First-principles data

## SnGeSi$_{14}$ (space group P$\bar{4}$2m, no. 111), under uniaxial strain of +3% in the [001] direction
HSE06@PBE results
calculated band-gap energy: 0.77 eV

## zincblende zinc monosulfide
HSE06@PBE results
calculated band-gap energy: 3.42 eV
measured: band gap 3.6 eV (sphalerite, at Γ)

## Ba2ZrTaO6 (space group P4/mmm), +1% uniaxial strain along [100]
DFT (PBEsol) results
calculated band-gap energy: 0.00 eV

## In$_5$LiSe$_8$ (space group F$\bar{4}$3m, no. 216)
HSE06 hybrid DFT results
calculated band-gap energy: 0.61 eV

## Al$_2$GaScN$_4$ (space group P$\bar{4}$2m, no. 111), at p = 5 GPa
GLLB-SC results
calculated band-gap energy: 5.15 eV

## ZnCa$_2$N$_2$ (space group I4/mmm, no. 139), under uniaxial strain of -2.4% in the [110] direction
HSE06@PBE results
calculated band-gap energy: 1.79 eV
measured: unstrained ZnCa2N2 (crystalline ZnCa2N2, I4/mmm): band gap 1.6 eV (powder)

## In$_2$LaSiGe (space group I4mm, no. 107)
DFT (PBEsol) results
calculated band-gap energy: 0.00 eV

## CuNaH$_2$O$_2$ (space group Pccm, no. 49)
HSE06 hybrid DFT results
calculated band-gap energy: 1.79 eV

## vanadium monotelluride (VTe) (space group Cmcm, no. 63)
DFT (PBEsol) results
calculated band-gap energy: 0.00 eV

## InGaSbBi (space group R3m, no. 160), +3% isotropic strain within the (10$\bar{1}$0) plane
DFT (PBEsol) results
calculated band-gap energy: 0.00 eV

## SnGeO4 (space group Cmmm), +3% biaxial strain in the (001) plane, other dimensions held
DFT (PBEsol) results
calculated band-gap energy: 0.45 eV

## 15R-carborundum (space group R3m, no. 160), -1.2% isotropic strain within the (0001) plane
DFT-LDA results
calculated band-gap energy: 1.93 eV
measured: unstrained SiC (15R, R3m): band gap 3.02 eV (0 K)

## half-Heusler NbFeBi (space group F-43m)
BLYP results
calculated band-gap energy: 0.55 eV

## hexagonal La2O3 (space group P-3m1)
PW91 results
calculated band-gap energy: 3.84 eV
measured: band gap 5.5 eV

## MnKNaF$_4$ (space group I4mm, no. 107)
PBEsol+U results
calculated band-gap energy: 2.19 eV

## Ge$_2$ZrTiO$_6$ (space group Pmm2, no. 25)
rVV10 results
calculated band-gap energy: 1.53 eV

## SnGe$_2$SiO$_8$ (space group P3, no. 143)
HSE06@PBE results
calculated band-gap energy: 4.72 eV

## InBNSb (space group P3m1, no. 156)
DFT (PBEsol) results
calculated band-gap energy: 0.00 eV

## WSiC2 (space group R3m), +2.25% uniaxial strain along [0001]
DFT-LDA results
calculated band-gap energy: 0.00 eV

## Al$_2$PAs (space group Cm, no. 8)
HSE06 hybrid DFT results
calculated band-gap energy: 2.17 eV

## rutile tantalum(IV) oxide (space group P4$_2$/mnm, no. 136)
LAK results
calculated band-gap energy: 0.00 eV
measured: TaO2 (P42/mnm): band gap 0.3 eV (film, spectroscopic ellipsometry)

## Pb$_3$SO$_6$ (space group Cmcm, no. 63)
HSE06@PBE results
calculated band-gap energy: 3.84 eV

## Ruddlesden-Popper MoSr$_2$O$_4$, at p = 12 GPa
DFT (PBEsol) results
calculated band-gap energy: 0.00 eV
measured: MoSr2O4 (I4/mmm) at ambient pressure: band gap 0 eV (a metal, no gap)

## HfSi$_3$O$_8$ (space group C2/m, no. 12), same cell size and shape as GeSi$_3$O$_8$
HSE06@PBE results
calculated band-gap energy: 5.67 eV

## Ga$_3$AlN$_4$ (space group P3m1, no. 156), uniaxial strain ∥ [11$\bar{2}$0]: -2.25%, transverse dimensions constant
GW (G0W0 from PBE) results
calculated band-gap energy: 3.65 eV
measured: Al0.25Ga0.75N (alloy): optical gap 4.2 eV (film, nanostructure, 10 K, approximate absorption edge, waveguide layer in GaN quantum dot heterostructure, photoluminescence excitation)

## B20 cobalt monosilicide (space group P2$_1$3, no. 198), under uniaxial strain of +1% in the [001] direction
DFT (PBEsol) results
calculated band-gap energy: 0.00 eV

## Ga$_6$Se$_5$S, freestanding sheet
GLLB-SC results
calculated band-gap energy: 3.06 eV

## TiSnPb$_2$O$_6$ (space group Pmm2, no. 25), +6.75% [100]/[010] shear strain
GW (G0W0 from PBEsol) results
calculated band-gap energy: 3.17 eV

## Ca$_3$SiSe (space group Imma, no. 74)
HSE06 hybrid DFT results
calculated band-gap energy: 0.92 eV

## GeSi$_3$O$_8$ (space group C2/m, no. 12), -0.5% isotropic strain within the (100) plane
HSE06@PBE results
calculated band-gap energy: 5.65 eV

## NaSb$_3$O$_9$ (space group P6/mmm, no. 191), +2% (0001) biaxial strain, out-of-plane dimension fixed
DFT (PBE) results
calculated band-gap energy: 0.00 eV

## diniobium pentoxide (Nb$_2$O$_5$) (space group I4/mmm, no. 139), at p = 7.5 GPa
r2SCAN meta-GGA results
calculated band-gap energy: 1.58 eV
measured: Nb2O5 (phase not stated): band gap 3.4 eV (n-type)